Calculated properties

Calculations on a Ga2HfS4(11-20) slab [P3m1] with r²SCAN+rVV10 yield an E_surf of 1.01 J/m². Calculations on Ca16Pt7 [Fm-3m] with r2SCAN meta-GGA yield a magnetic moment of 0.00 μB/atom. With r2SCAN meta-GGA, we obtain for Zr2NbGe2 [Cmmm] a ρ_calc of 7.47 g/cc, a formation energy ΔE_cp relative to the most competing phases of 35 meV atom⁻¹, an atomisation energy per atom of 5.93 eV/atom and a total density of states (TDOS) at E_F of 0.36 per eV per atom. Calculations on ScHfTi2N4 [C2/m] with r2SCAN meta-GGA yield a magnetic moment of 0.00 μB/atom. Calculations on PdGaF7 [Cmcm] with r²SCAN+rVV10 yield a calculated band gap of 1.03 eV. With an estimate of Ce³⁺'s light (r²SCAN+U ΔSCF and a learned potential's force constants, scaled to measurement), we obtain for LiBaGa2AlN4 [I4/m] an estimated Ce³⁺ 5d→4f emission energy of 1.85 eV. Calculations on an isolated O solute atom in dizirconium carbide [P-3m1] with r2SCAN meta-GGA yield an enthalpy of solution of O substituting for C of -5.73 eV, a ΔH_sol(O on C site) at saturation of 0.40 eV and a ΔV per O-for-C substitution of -3.0 Å3. With r²SCAN+rVV10, we obtain for TlGeAsO6 [P-31c] a ΔH_f of -1.44 eV/atom. With r2SCAN meta-GGA, we obtain for a Sr2PaN3(103) slab [Fddd] an E_surf of 0.74 J/m². With GGA-PBEsol, we obtain for NaYHf8C2N8 [P2/m] a ΔH_f of -1.63 eV/atom. Calculations on Ca3Ag2 [R-3] with BEEF-vdW yield a ΔH_f of -0.31 eV/atom. Calculations on Ti12O23(O2) [Cm] with HSE06 hybrid DFT yield a calculated direct band gap of 3.91 eV. Calculations on KSc28As24Te8 [P-3m1] with r²SCAN+rVV10 yield a volume per atom of 23.7 Å³ per atom. With r2SCAN meta-GGA, we obtain for a neutral Cu-site vacancy (V_Cu) in Cu2WTe4 [I-42m] (Cu-rich) a defect formation enthalpy ΔH_f of 1.07 eV. Calculations on Na5InO4 [Pmmn] with r2SCAN meta-GGA yield a shear modulus G of 24 GPa and a Young's modulus of 63 GPa. Calculations on Li12Ag12Cu10Se3I32 [P2] with r²SCAN+rVV10 yield a volume per atom of 32.7 Å³ per atom. Calculations on Na2PdC2 [P-3m1] with r2SCAN meta-GGA yield a volume per atom of 17.8 Å³ per atom. With r2SCAN meta-GGA, we obtain for CaPt2In7 [I4/mmm] a shear modulus G of 33 GPa and a Young's modulus of 86 GPa. Calculations on NaZn2AlO4 [Pmn21] with HSE06 hybrid DFT yield a calculated band gap of 4.09 eV. Calculations on BeZnSn2As4 [I-4] with r2SCAN meta-GGA yield a ΔH_f of -0.25 eV/atom. With MS2, we obtain for W4ReSi10 [I4/m] a ρ_calc of 10.04 g/cc and a total density of states (TDOS) at E_F of 0.25 per eV per atom. With r2SCAN meta-GGA, we obtain for half-Heusler FeTiTe a ρ_calc of 7.70 g/cc, a formation energy ΔE_cp relative to the most competing phases of 150 meV atom⁻¹ and an atomisation energy per atom of 4.28 eV/atom. With HSE06+D3, we obtain for CdZn8O8(OH)F [Cmc21] a ΔH_f of -1.51 eV/atom. With r2SCAN meta-GGA, we obtain for Co20B7 [I4] a ΔH_f of -0.08 eV/atom.